DFT results

Calculations on LaOs₄Sb₁₂ (Im-3) with revPBE+D3 yield a V/N of 23 Å^3/atom.
Calculations on CoGa₃ (P4₂/mnm) with r2SCAN+rVV10 yield a cohesive energy per atom of 3.72 eV atom⁻¹.
With r²SCAN, we obtain for Ba₂BiInSe₅ (Cmc2₁) a ΔEf of -1.4 eV atom⁻¹.
Calculations on iridium with r2SCAN+rVV10 yield a bulk modulus K of 392 GPa. When it is measured, the bulk modulus is 383 GPa (fcc, powder, 300 K, diamond-anvil cell x-ray diffraction).
Calculations on CaSi2B2O8 (Pnma) with PBE0 yield an ε∞ of 2.62.
With RPBE, we obtain for CrBr3 (R-3) (remark: it relaxed far from the starting structure) a lattice parameter along the a axis of 6.581 angstrom and a cell parameter along the c axis of 23.311 angstrom. In experiments on it, a = 6.302, c = 18.332 Å (rhombohedral BiI3 type, 300 K, hexagonal setting, powder diffraction).
Calculations on orthorhombic Fe₇C₃ (Pnma) with BLYP yield a lattice parameter along the a axis of 4.618 angstrom, a lattice parameter b of 6.953 angstrom and a cell parameter along the c axis of 11.871 angstrom. Experimentally, Fe7C3 (Pnma) has a = 4.537, b = 6.892, c = 11.913 Å (diffraction, on the paper's own axes).
Calculations on monoclinic zirconia (P2₁/c) with SCAN yield a calculated bandgap energy of 4.1 eV. In the lab, ZrO2 (P21/c) shows a band gap of 5.5 eV.
With revPBE+D3, we obtain for perovskite KMgF3 (Pm-3m) a bulk modulus K of 65 GPa. In experiments on it, the bulk modulus is 71.2 GPa (cubic perovskite, high-pressure synchrotron powder x-ray diffraction).
With optB86b-vdW, we obtain for Ti₂AlC MAX phase (P6₃/mmc) (remark: without LO-TO splitting) a maximum zone-center phonon frequency (no LO-TO splitting) of 651 1/cm.
With r2SCAN+D4, we obtain for gadolinium oxide (Ia-3) a spin moment at the Gd site of 6.86 μ_B.
Calculations on Fe3C-type Pd₃Si with PET-MAD (a learned potential that was trained on r2SCAN), at its own relaxed structure and not DFT's yield a ΔEf of -0.6 eV atom⁻¹. As measured, Pd3Si (Pnma) has a formation enthalpy of -253 kJ/mol (298 K).